Formula	Symmetry	System	Functional	Remark	Result	observed
In3Zn2Sn	P4/mmm	-	r2SCAN	-	ΔH_f 0.1 eV atom⁻¹	-
Mo2CuAl	P4/mmm	-	HSE03	-	DOS within ~0.2 eV of E_F 0.372 states/eV per atom; Fermi velocity averaged over the Fermi surface 7.061 10⁵ m/s	-
MoNi	Pmma	-	optB88-vdW	without LO-TO splitting	highest optical phonon frequency at Γ 245 cm-1	-
ZrRuTe	F-43m	+1.6% uniaxial strain along [111]	PBEsol	-	V/N 21 A^3/atom	-
B2NP	P3m1	-	revM11	-	theoretical electronic band gap 5.5 eV	-
CuBS2	I-42d	-	CAM-B3LYP	-	theoretical electronic band gap 5.7 eV	band gap = 3.61 eV (powder, UV-Vis diffuse reflectance)
Ca2PdNiZn	Imm2	(001) plane strained biaxially by +1.5%	PET-OMat-S (machine-learned potential)	-	strain energy per atom 2.401 meV/atom; avg. in-plane stress (+ = tension) 1.259 GPa	-
Sr4Sb2O	I4mm	+2% [001] uniaxial strain	PBEsol	doubtful	static ε_r 21	-
Ti3Ge	Pm-3m	-	HISS	-	bulk modulus B_0 141 GPa	-
Ti6MoAlC4	P-6m2	-	PBEsol	without LO-TO splitting	highest optical phonon frequency at Γ 679 cm-1	-
LiRhSSe	R3m	-	LDA	-	hole effective mass m_h* harmonically averaged over directions 1.386 m₀	-
SrMgAg2In2	P-3m1	-	r2SCAN	-	DOS within ~0.2 eV of E_F 0.395 states/eV per atom; free-carrier plasma energy averaged over all directions 5.259 eV; intraband plasma frequency ω_p (E ∥ ab) 6.067 eV; unscreened plasma frequency along c 3.057 eV; orientationally averaged ρλ figure of merit 15.30 10⁻¹⁶ Ω m²; ab-plane ρ × λ 12.07 10⁻¹⁶ Ω m²	-